Calculated properties

crystal; space group; case; method; remark; result; observed
orthorhombic hafnium zirconium titanium nitride (HfZrTiN3); Imm2; -; PET-MAD-S 1.6 (machine-learned potential); -; "Hill-averaged shear modulus G_H 136.8 GPa; VRH-averaged elastic modulus E 341.2 GPa; Hill-averaged Poisson ratio 0.246; polycrystalline longitudinal elastic wave velocity v_l 6.761 km s⁻¹; transverse sound velocity v_t of the polycrystalline aggregate 3.921 km s⁻¹; Debye temperature derived from elastic moduli 579.4 K"; -
tetragonal hafnium nickel arsenide (HfNi4As2); P4_2/mnm; (001) facet, film 9.4 angstroms in thickness; r2SCAN+rVV10; -; work function Φ 4.6 eV; -
tetragonal thorium cobalt arsenide (ThCo2As2); P4/nmm; -; LDA; -; "N(E) within ~0.2 eV of E_F 0.474 states/eV per atom; spin polarisation of the electronic states near the Fermi level -4.24 %; maximum local spin moment 0.664 Bohr magnetons"; -
cubic Li2O (dilithium oxide); Fm-3m; (110) facet, film 11.5 angstroms in thickness; PBE+D3(BJ); -; conduction band minimum below the vacuum level 1.1 eV; -
LiCl (lithium chloride); -; (10-10) slab, ca. 14 Å thick, outermost chlorine exchanged for fluorine; HSE06@PBE; -; valence band maximum below the vacuum level 8.1 eV; -
orthorhombic stannous selenide; Pnma; isolated sheet, 1L; rev-vdW-DF2; -; calculated direct band gap 0.994 eV; bulk SnSe (orthorhombic (GeS-type, Pnma)): smallest direct gap 1.07 eV (single crystal, 20 K, photoreflectance)
CdBeSeTe; P3m1; Bi substituting for Se, 1 in 9; r²SCAN; doubtful: it includes the strain energy of another functional's geometry; substitution energy E_sub 3.2 eV; -
Cd2MgHgS2Se2; Pm; -; PET-OMat-S (machine-learned potential); -; average volume per atom 27 Å^3/atom; -
tetragonal scandium gold tin germanide (Sc2Au2SnGe); P-4m2; Mn substituting for Sc (site 2 of 2), 1 of 8 replaced; GGA-PBEsol; -; substitution energy E_sub 2.9 eV; -
SnSi3C2Ge2; R3m; -; PET-OMat-S (machine-learned potential); -; formation energy from the elements 0.4 eV/atom; -
orthorhombic NbW2 intermetallic; Fmmm; (100) facet, film 4.8 angstroms in thickness; GGA-PBEsol; -; work function Φ 3.5 eV; -
CdZnAl3GaO8; P-1; -; MACE-MPA-0 (machine-learned potential); -; "Hill-averaged shear modulus G_H 80.20 GPa; VRH-averaged elastic modulus E 209.9 GPa; highest Γ-point phonon frequency of the simulation cell 696.8 cm-1; ΔH_mix relative to CdZnGa4O8 (C2/m) and CdZnAl4O8 (C2/m) 6.479 meV/atom"; -